Simulation summary

[r2SCAN] orthorhombic BaBiO2Cl(100) (Cmcm, orthorhombic), 11.6 Å film: theoretical electronic band gap = 2.3 eV [measured: bulk BaBiO2Cl (Cmcm): band gap = 3.71 eV (powder, UV-vis diffuse reflectance)]
[HSE06@PBE] rutile hafnium(IV) oxide(100), 12.1 Å film: theoretical electronic band gap = 5.8 eV [measured: bulk HfO2 (monoclinic, P21/c): band gap = 5.8 eV]
[r2SCAN] cubic BaSrNiWO6 (F-43m, cubic): theoretical electronic band gap = 2.5 eV
[PBE] monoclinic Bi3Sb (Cm, monoclinic): theoretical electronic band gap = 0.0 eV
[PBEsol] FePt, (110) film, about 11 Å thick ({100} on the underlying cubic axes): theoretical electronic band gap = 0.0 eV
[PBE] monoclinic NiCuSe2S2(110) (P2/m, monoclinic), 5.8 Å film: theoretical electronic band gap = 0.0 eV
[vdW-DF-C09] TaNbO5 (Cm), (010) surface, 7.7 Å film: theoretical electronic band gap = 2.3 eV
[LDA] tetragonal HfSiSe (hafnium silicon selenide) (P4/nmm, tetragonal): theoretical electronic band gap = 0.0 eV
[HSE06@PBE] monoclinic HfZrO4 (hafnium zirconate) (C2/m, monoclinic): theoretical electronic band gap = 6.0 eV
[LDA] ZrGa2-type TiAl2(010), 18.1 Å film: theoretical electronic band gap = 0.0 eV
[HSE06] tetragonal SrCa(110) (P4/mmm, tetragonal), 11.5 Å film: theoretical electronic band gap = 0.0 eV
[HSE06] trigonal ScAgP2S6 (P-31c, trigonal): theoretical electronic band gap = 3.0 eV
[B3LYP] orthorhombic BaZnF4 (barium zinc fluoride) (Cmc2_1, orthorhombic), (010) face, 7.3 Å film: theoretical electronic band gap = 7.1 eV
[r2SCAN] CoNiSi2 (P21), (001) surface, 8.9 Å film: theoretical electronic band gap = 0.0 eV
[PBEsol] wurtzite AlAs (P63mc), (11-20) surface, 8.1 Å film: theoretical electronic band gap = 1.6 eV [measured: bulk AlAs (F-43m): band gap = 2.2 eV (0 K)]
[WC+SOC] CsScBrCl2 (P4/mmm): theoretical electronic band gap = 0.0 eV
[r2SCAN] trigonal CoPdNi(11-20) (P3m1, trigonal), 7.8 Å film: theoretical electronic band gap = 0.0 eV
[HSEsol] BN (F-43m): theoretical electronic band gap = 5.7 eV [measured: band gap = 6.4 eV (zincblende, 300 K, indirect)]
[PBE] wurtzite AlN (P63mc): theoretical electronic band gap = 4.2 eV [measured: band gap = 6.2 eV (2H, direct)]
[WC] α-elemental chromium (remark: doubtful): theoretical electronic band gap = 0.0 eV [measured: band gap = 0 eV (a metal, no gap)]
[r2SCAN] rhombohedral GeSb2Se4(10-11) (R-3m, rhombohedral), 10.6 Å film: theoretical electronic band gap = 0.0 eV
[LDA (VWN)] orthorhombic MnFeNi2(110) (Pmmm, orthorhombic), 8.3 Å film: theoretical electronic band gap = 0.0 eV
[LDA] cubic Li3NbTe4 (P-43m, cubic): theoretical electronic band gap = 1.4 eV
[HSE06@PBE] orthorhombic Ta2O5 (ditantalum pentoxide) (Cmmm, orthorhombic), (010) face, 19.7 Å film: theoretical electronic band gap = 2.8 eV [measured: bulk Ta2O5 (phase not stated): band gap = 4.2 eV (300 K)]
[r2SCAN] Fe2STe, sheet (remark: doubtful): theoretical electronic band gap = 0.0 eV
[PBE] orthorhombic HfTaSi(010) (Amm2, orthorhombic), 7.1 Å film: theoretical electronic band gap = 0.0 eV
[optB88-vdW] tetragonal CdTeMoO6 (P-42_1m, tetragonal), ultrathin sheet, 1 layer: theoretical electronic band gap = 3.3 eV [measured: bulk CdTeMoO6 (tetragonal, P-421m): band gap = 3.59 eV]
[LDA] trigonal RuCo2 (P-3m1, trigonal) (remark: not the ground state): theoretical electronic band gap = 0.0 eV
[r2SCAN] TiCd (P4/nmm), (100) surface, 8.6 Å film: theoretical electronic band gap = 0.0 eV
[WC] orthorhombic LaY2TaO7 (Cmcm, orthorhombic): theoretical electronic band gap = 3.6 eV
[LDA] rhombohedral NaInF4(11-20) (R-3m, rhombohedral), 7.8 Å film: theoretical electronic band gap = 3.9 eV
[LDA] orthorhombic PtRu2GaAl2(100) (Cmmm, orthorhombic), 10.6 Å film: theoretical electronic band gap = 0.0 eV